According to rev-vdW-DF2, K<sub>2</sub>TlAsF<sub>6</sub> (R3, no. 146) has a computed direct band gap of 4.493 eV.
At the DFT (LDA) level, LaHfNi (P4/nmm, no. 129) (remark: doubtful: it includes the strain energy of another functional's geometry) shows a ΔE<sub>f</sub> of -0.28 eV/atom.
Experimentally, Lu2Si2O7 (C2/m) has an optical gap of 7.15 eV (10 K, exciton peak in synchrotron VUV luminescence excitation). At the hybrid DFT (HSE06) level, beta-Lu<sub>2</sub>Si<sub>2</sub>O<sub>7</sub> shows a computed E<sub>g</sub> of 6.51 eV.
According to HSE06+D3(BJ), SrSb<sub>2</sub>O<sub>4</sub> (C2/m, no. 12) has a computed direct band gap of 4.253 eV.
According to DFT (PBEsol), InVO<sub>4</sub>-V has a lowest zone-center optical phonon frequency (negative if imaginary) of 89.07 cm-1.
At the DFT (PBEsol) level, Ni<sub>2</sub>Ga<sub>2</sub>Si (P-3m1, no. 164) (remark: without LO-TO splitting) shows a highest Γ-point phonon frequency of 342 cm-1.
According to r2SCAN+D3(BJ), ZrSn<sub>2</sub>S<sub>3</sub>Se<sub>3</sub> (P3m1, no. 156) (+0.75% uniaxial strain along [11-20]) has a V/N of 24.5 Å³ per atom.
According to DFT (PBEsol), Ba<sub>2</sub>SrW<sub>2</sub>O<sub>9</sub> (R-3m, no. 166) has a c<sub>44</sub> of 54.40 GPa, a highest zone-center phonon frequency of the computed cell of 871.4 cm-1, a Poisson's ratio from the Hill-averaged bulk and shear moduli of 0.270, an isotropic aggregate V<sub>P</sub> of 5.067 km/s, a shear sound speed (polycrystalline) of 2.845 km/s and a θ<sub>D</sub>^el of 395.5 K.
According to hybrid DFT (HSE06), NaGaS<sub>2</sub> (P-3m1, no. 164) has a computed direct band gap of 2.981 eV and a harmonic average of the effective mass of holes over crystal directions of 0.550 m_0.
At the DFT (LDA) level, PF<sub>3</sub> (Ama2, no. 40) (remark: without LO-TO splitting) shows a highest Γ-point phonon frequency of 832 cm-1.
According to evGW@r2SCAN, B<sub>3</sub>PAsSb (P3m1, no. 156) has a computed direct band gap of 2.408 eV.
At the DFT (r2SCAN) level, KLi<sub>2</sub>VO<sub>4</sub> (I-42m, no. 121) shows a V/N of 12.4 Å³ per atom.
At the TPSS level, TiAg (Pm-3m, no. 221) shows a density of states within about 0.2 eV of the Fermi energy of 0.843 states/eV per atom, a mean Fermi speed of 3.070 10⁵ m/s, a spin polarisation in the vicinity of the Fermi level of -0.01 % and a maximum atom-resolved spin moment of 0.721 μ_B.
At the N12 level, ordered HgS<sub>0.25</sub>Se<sub>0.5</sub>Te<sub>0.25</sub> (I-42m, no. 121) shows a ΔE<sub>f</sub> of -0.14 eV/atom.
At the hybrid DFT (HSE06) level, ordered Hf<sub>0.5</sub>Zr<sub>1.5</sub>NbN<sub>3</sub> (P-6m2, no. 187) shows a ΔE<sub>f</sub> of -1.58 eV/atom.
At the vdW-DF-C09 level, As<sub>4</sub>S<sub>5</sub> (P2<sub>1</sub>, no. 4) (remark: doubtful) shows a harmonic average of the effective mass of holes over crystal directions of 1.305 m_0.
According to DFT (r2SCAN), Hf2TiSb (P4/mmm) has a V/N of 20.7 Å³ per atom.
At the DFT (LDA) level, Hf<sub>3</sub>N<sub>4</sub> (C2/m, no. 12) shows a ΔE<sub>f</sub> of -1.98 eV/atom.
According to SevenNet-l3i5 (machine-learned potential), TiV<sub>4</sub>W (F-43m, no. 216) (+1% biaxial strain in the (001) plane) has a strain energy per atom of 1.881 meV/atom and a direction-averaged in-plane stress σ<sub>ip</sub> (positive for tension) of 2.023 GPa.
According to r2SCAN+SOC, TiPb (Cmcm) has a density of states within about 0.2 eV of the Fermi energy of 0.581 states/eV per atom and a mean Fermi speed of 2.050 10⁵ m/s.
At the DFT (PBEsol) level, Ba<sub>2</sub>CdC<sub>3</sub>N<sub>6</sub> (C2/m, no. 12) shows a harmonic average of the effective mass of holes over crystal directions of 1.181 m_0 and a highest zone-center phonon frequency of the computed cell of 2031 cm-1.
Experiment gives ZrAl2 (P63/mmc) a density of 4.561 g/cm³ (X-ray density). At the DFT (r2SCAN) level, ZrAl<sub>2</sub> (P6/mmm, no. 191) shows a lattice parameter a of 4.403 Å, a unit-cell edge length c of 3.205 Å, a calculated density of 4.481 g cm⁻³ and an average distance from each atom to its closest neighbor of 2.696 Å.
At the SOGGA level, IrCuIn<sub>2</sub> (Pmmm, no. 47) shows a ΔE<sub>f</sub> of 0.00 eV/atom.
Experiment gives unstrained HfO2 (monoclinic, P21/c) a thermal conductivity of 1.14 W/(m K). At the DFT (PBEsol) level, monoclinic HfO<sub>2</sub> (+2% biaxial strain in the (010) plane) shows a lowest zone-center optical phonon frequency (negative if imaginary) of 103.8 cm-1, an isotropic average of the lattice thermal conductivity tensor at 300 K of 9.985 W/m-K and an orientation-averaged phonon thermal conductivity at 300 K for isotopically pure material of 10.02 W/m-K.